Simulation summary

Calculations on Cs2RbFeF6 (space group Fm-3m, no. 225) with r²SCAN+U (remark: the magnetic order is undecided) yield a largest atomic magnetic moment of 4.10 Bohr magnetons, a magnetisation μ0M of 0.30 T and an energetic preference for ferromagnetism over the lowest-lying alternative ordering of 0.0 meV per magnetic atom.
With r²SCAN+U, we obtain for CsFeP2O7 (space group P21/c) a largest atomic magnetic moment of 4.09 Bohr magnetons, a magnetisation μ0M of 0.00 T and an energetic preference for ferromagnetism over the lowest-lying alternative ordering of -13 meV per magnetic atom.
With GGA-PBE, we obtain for Ti3Mo (space group Fm-3m) a largest atomic magnetic moment of 0.84 Bohr magnetons, a magnetisation μ0M of 0.36 T, a modulus of the electron spin polarization P(EF) of 11 % and an energetic preference for ferromagnetism over the lowest-lying alternative ordering of 8 meV per magnetic atom.
Calculations on MnFeIr4 (space group P4/mmm, no. 123) with r²SCAN yield a largest atomic magnetic moment of 3.36 Bohr magnetons, a magnetisation μ0M of 0.00 T, a modulus of the electron spin polarization P(EF) of 0.0 % and an energetic preference for ferromagnetism over the lowest-lying alternative ordering of -167 meV per magnetic atom.
As measured, Sr2CuO3 (Immm) has an ordered moment of 0.06 μB (orthorhombic chain cuprate, single crystal, for Cu, muon spin rotation and neutron diffraction). With r²SCAN, we obtain for Sr2CuO3 (space group Immm, no. 71) a largest atomic magnetic moment of 0.45 Bohr magnetons, a magnetisation μ0M of 0.00 T and an energetic preference for ferromagnetism over the lowest-lying alternative ordering of -74 meV per magnetic atom.
Calculations on ThNi5H (space group P3m1, no. 156) with r²SCAN (remark: the magnetic order is undecided) yield a largest atomic magnetic moment of 0.12 Bohr magnetons, a magnetisation μ0M of 0.06 T, a modulus of the electron spin polarization P(EF) of 51 % and an energetic preference for ferromagnetism over the lowest-lying alternative ordering of 1 meV per magnetic atom.
With r²SCAN, we obtain for TiH3 (space group Fm-3m, no. 225) a largest atomic magnetic moment of 0.35 Bohr magnetons, a magnetisation μ0M of 0.27 T, a modulus of the electron spin polarization P(EF) of 11 % and an energetic preference for ferromagnetism over the lowest-lying alternative ordering of 6 meV per magnetic atom.
With r²SCAN, we obtain for Lu3Mg2Ge3 (space group P63/mcm, no. 193) a largest atomic magnetic moment of 0.07 Bohr magnetons, a magnetisation μ0M of 0.06 T and a modulus of the electron spin polarization P(EF) of 6 %.
Calculations on Zr2NbVSb2 (space group P-4m2) with r²SCAN yield a largest atomic magnetic moment of 0.95 Bohr magnetons, a magnetisation μ0M of 0.00 T, a modulus of the electron spin polarization P(EF) of 0.0 % and an energetic preference for ferromagnetism over the lowest-lying alternative ordering of -9.6 meV per magnetic atom.
With r²SCAN+U, we obtain for Li3CrO3F (space group P2/m, no. 10) a largest atomic magnetic moment of 1.67 Bohr magnetons, a magnetisation μ0M of 0.00 T and an energetic preference for ferromagnetism over the lowest-lying alternative ordering of -12 meV per magnetic atom.
Calculations on Ba2TaNbO6 (space group Fm-3m) with r²SCAN (remark: the magnetic order is undecided) yield a largest atomic magnetic moment of 0.17 Bohr magnetons, a magnetisation μ0M of 0.00 T, a modulus of the electron spin polarization P(EF) of 0.0 % and an energetic preference for ferromagnetism over the lowest-lying alternative ordering of -1 meV per magnetic atom.
Calculations on Li8Y (space group I4/mmm, no. 139) with r²SCAN (remark: the magnetic order is undecided) yield a largest atomic magnetic moment of 0.20 Bohr magnetons, a magnetisation μ0M of 0.00 T, a modulus of the electron spin polarization P(EF) of 0.0 % and an energetic preference for ferromagnetism over the lowest-lying alternative ordering of -3 meV per magnetic atom.
Calculations on LiMn2FeO6 (space group R3, no. 146) with r²SCAN+U yield a largest atomic magnetic moment of 3.89 Bohr magnetons, a magnetisation μ0M of 0.13 T and an energetic preference for ferromagnetism over the lowest-lying alternative ordering of -41 meV per magnetic atom.
With r²SCAN+rVV10, we obtain for NpCl4 (space group I41/amd) a largest atomic magnetic moment of 2.87 Bohr magnetons, a magnetisation μ0M of 0.27 T and an energetic preference for ferromagnetism over the lowest-lying alternative ordering of 1 meV per magnetic atom.
Calculations on LiNi3O4 (space group Pm-3m) with r²SCAN yield a largest atomic magnetic moment of 1.43 Bohr magnetons, a magnetisation μ0M of 0.00 T, a modulus of the electron spin polarization P(EF) of 0.0 % and an energetic preference for ferromagnetism over the lowest-lying alternative ordering of -25 meV per magnetic atom.
Calculations on HfFeSi (space group Pnma, no. 62) with r²SCAN+rVV10 yield a largest atomic magnetic moment of 2.23 Bohr magnetons, a magnetisation μ0M of 0.53 T, a modulus of the electron spin polarization P(EF) of 71 % and an energetic preference for ferromagnetism over the lowest-lying alternative ordering of 30 meV per magnetic atom.
Calculations on LiRh2Sb (space group P63/mmc, no. 194) with r²SCAN (remark: the magnetic order is undecided) yield a largest atomic magnetic moment of 0.33 Bohr magnetons, a magnetisation μ0M of 0.13 T, a modulus of the electron spin polarization P(EF) of 36 % and an energetic preference for ferromagnetism over the lowest-lying alternative ordering of 4 meV per magnetic atom.
Calculations on Ti4N3 (space group Pm-3m, no. 221) with r²SCAN yield a largest atomic magnetic moment of 0.24 Bohr magnetons, a magnetisation μ0M of 0.19 T, a modulus of the electron spin polarization P(EF) of 19 % and an energetic preference for ferromagnetism over the lowest-lying alternative ordering of 6 meV per magnetic atom.
Calculations on NiMnO2 (space group R-3m, no. 166) with r²SCAN+U yield a largest atomic magnetic moment of 4.20 Bohr magnetons, a magnetisation μ0M of 0.00 T and an energetic preference for ferromagnetism over the lowest-lying alternative ordering of -93 meV per magnetic atom.
With r²SCAN, we obtain for LuTc2Si2 (space group I4/mmm) (remark: the magnetic order is undecided) a largest atomic magnetic moment of 0.21 Bohr magnetons, a magnetisation μ0M of 0.07 T, a modulus of the electron spin polarization P(EF) of 29 % and an energetic preference for ferromagnetism over the lowest-lying alternative ordering of 1 meV per magnetic atom.
With r²SCAN+U, we obtain for Zn2CoMoO6 (space group R3, no. 146) a largest atomic magnetic moment of 2.57 Bohr magnetons, a magnetisation μ0M of 0.00 T and an energetic preference for ferromagnetism over the lowest-lying alternative ordering of -5 meV per magnetic atom.
Measurements on MnS (Fm-3m) find an ordered moment of 5 μB (α, for Mn, low temperature, neutron diffraction). With HSE06+D3, we obtain for alpha-MnS (space group Fm-3m) a largest atomic magnetic moment of 4.37 Bohr magnetons, a magnetisation μ0M of 0.00 T and an energetic preference for ferromagnetism over the lowest-lying alternative ordering of -96 meV per magnetic atom.
Calculations on TcPt8 (space group I4/mmm, no. 139) with r²SCAN yield a largest atomic magnetic moment of 1.54 Bohr magnetons, a magnetisation μ0M of 0.24 T, a modulus of the electron spin polarization P(EF) of 22 % and an energetic preference for ferromagnetism over the lowest-lying alternative ordering of 46 meV per magnetic atom.
With r²SCAN, we obtain for Lu2FeN3 (space group Immm, no. 71) a largest atomic magnetic moment of 2.17 Bohr magnetons, a magnetisation μ0M of 0.00 T and an energetic preference for ferromagnetism over the lowest-lying alternative ordering of -186 meV per magnetic atom.